First-principles data

Experimentally, NbZrP (Pnma) has a volume of 17.08 Å³/atom (diffraction). r2SCAN+SOC predicts that NbZrP in I4/mmm, #139 has an atomic volume of 17.3 Å3/atom.
r2SCAN gives InSn3O in Pm-3m, #221 ((001) biaxial strain, ε = -2%) an atomic volume of 22.5 Å3/atom.
PBEsol predicts that Si3GeO8 in C2, #5 has an atomic volume of 14.8 Å3/atom.
PBEsol gives BiCdCaK2Sb in I212121, #24 an atomic volume of 34.4 Å3/atom.